Cr3Ta4 [P6/mmm, no. 191], +2.4% uniaxial strain along [0001]; PET-OMat-S (machine-learned potential); strain energy: 7.894 meV per atom; uniaxial tensile stress (negative in compression): 6.408 GPa
Rb3ClBr2 [P-3m1, no. 164]; LDA; m_h* (harmonic average over directions): 1.411 mₑ; isotropic shear modulus μ (Hill approximation): 9.04 GPa; VRH Young's modulus: 23.74 GPa; elastic tensor component C11: 33.00 GPa; elastic tensor component C12: 12.33 GPa
Ca4SnAs [P4/mmm]; BEEF-vdW; lowest optical phonon frequency at Γ (imaginary shown as negative): 80.73 1/cm
InLuB2O6 [R-3, no. 148]; r²SCAN; theoretical energy gap: 4.5 eV
InGaAl4Sb6 [P3m1]; r²SCAN; m_h* (harmonic average over directions): 0.195 mₑ
LiCu3TiTe4 [P-43m], +4.5% biaxial strain in the (111) plane, other dimensions held; HLE16; theoretical energy gap: 1.1 eV [measured: unstrained LiCu3TiTe4 (P-43m): band gap = 1.34 eV (powder, diffuse reflectance)]
Al2In3P2Sb3 [R3m, no. 160]; GAM; atomic volume: 30 Å3/atom
In4Sr [I4/mmm, no. 139], on the lattice of KIn4; r²SCAN; mean distance to the closest neighbouring atom: 3.090 Å; ⟨d_NN⟩ (Sr site, 16-fold coordination): 3.860 Å
ZnCoSr2O2Se2 [P3m1, no. 156], -1% uniaxial strain along [11-20]; HSE06 (remark: not the ground state); unit-cell parameter a: 4.028 Å; unit cell dimension c: 11.82 Å; crystal density: 4.928 g/cm³; mean distance to the closest neighbouring atom: 2.168 Å; shortest Se nearest-neighbour distance: 2.485 Å; first-shell Se bond distance (max.): 2.517 Å
Al2Se3 [Cc, no. 9], +2% biaxial strain in the (001) plane; HISS; atomic volume: 26 Å3/atom [measured: unstrained Al2Se3 (Cc): volume = 24.63 Å³/atom (diffraction)]
WYN3 [Pm, no. 6]; PET-OMat-S (machine-learned potential); lowest optical phonon frequency at Γ (imaginary shown as negative): 153.9 1/cm
Zn2Mg3Se5 [C2/m, no. 12]; MACE-MPA-0 (machine-learned potential); atomic volume: 20 Å3/atom